First-principles data

AM05 predicts that C14 HfAl2 in P63/mmc has a ΔEf of -0.5 eV atom⁻¹.

rVV10 predicts that Cs2CuCl4 in Pnma, no. 62 has a ΔEf of -1.6 eV atom⁻¹.

B3LYP predicts that SeCl4 in C2/c, no. 15 (remark: it relaxed far from the starting structure) has a unit-cell parameter a of 24.716 Å, a cell length b of 14.501 Å, a cell parameter along the c axis of 23.695 Å and a lattice parameter β of 119.02 °.

r2SCAN+D3 predicts that GdRh in Pm-3m has a V/N of 20 Å³/atom. Measurements on it find a volume of 20.27 Å³/atom (diffraction).

optB88-vdW predicts that LaPdBi in F-43m has an aggregate shear modulus of 31.4 GPa, an isotropic modulus of elasticity E of 82.4 GPa, an isotropic Poisson ratio ν of 0.311, a C11 of 125 GPa, a C12 of 46.8 GPa and a C13 of 46.8 GPa. In the lab, it shows a Young's modulus of 83 GPa (half-Heusler, polycrystal, spark plasma sintered, PEM).

GGA-PBE gives YbAs in Fm-3m a net magnetic moment μ of 0.0 μB/atom.

PBE0 gives rock-salt SrO an aggregate shear modulus of 59.6 GPa, an isotropic modulus of elasticity E of 147 GPa, an isotropic Poisson ratio ν of 0.237, a C11 of 177 GPa, a C12 of 51.3 GPa and a C13 of 51.3 GPa. Experimentally, SrO (Fm-3m) has a shear modulus of 58.7 GPa, a Young's modulus of 143 GPa (cubic, 293 K, polycrystal average from single-crystal data), a Poisson's ratio of 0.21, a C11 of 175.47 GPa (rock salt, 298 K) and a C12 of 43.5 GPa (rock salt, single crystal).

rVV10 predicts that Al in Fm-3m has a V/N of 16 Å³/atom. Experiment gives Al (Fm-3m) a volume of 16.41 Å³/atom (diffraction).

HSE06, corrected for spin-orbit coupling gives cubic GeTe in Fm-3m, no. 225 a calculated bandgap of 0.3 eV. In experiments on GeTe (amorphous), the optical gap is 0.5 eV (300 K, photon energy where absorption coefficient is 100 cm-1, optical absorption).

optB86b-vdW gives CsLu7Se11 in Cmce, no. 64 a unit-cell parameter a of 15.843 Å, a cell length b of 13.837 Å and a cell parameter along the c axis of 19.484 Å. As measured, it has a = 15.849, b = 13.858, c = 19.509 Å (293 K, diffraction, on the paper's own axes).

PBEsol+U gives rock-salt TmTe (4f electrons treated as valence) a V/N of 31 Å³/atom. Experimentally, it has a volume of 27.67 Å³/atom (diffraction).

revPBE+D3 predicts that scheelite-type BaMoO4 in I41/a has a static dielectric constant of 10. Measurements on BaMoO4 (I41/a) find a static permittivity of 9.84 (microwave dielectric measurement).

r2SCAN+D3 gives Cu3N in Pm-3m, no. 221 a ΔEf of 0.3 eV atom⁻¹. Experimentally, Cu3N (Pm-3m) has a formation enthalpy of 74.4 kJ/mol (D0_9, 298.15 K).

PBE+D3 predicts that lillianite (Pb3Bi2S6) has a ΔEf of -0.5 eV atom⁻¹.

RPBE gives huntite-type GdFe3(BO3)4 a ΔEf of -2.0 eV atom⁻¹.

r2SCAN+rVV10 gives α-Bi2Te3 a longitudinal sound speed cl of 2.66 km s⁻¹, a transverse sound velocity of 1.55 km s⁻¹ and a θ_Debye of 151 K. In experiments on it, the longitudinal speed of sound is 2.8 km/s (polycrystal, 300 K, resonant ultrasound), the transverse speed of sound is 1.55 km/s (polycrystal, 300 K, resonant ultrasound) and the Debye temperature is 165 K (from elastic constants, ultrasound).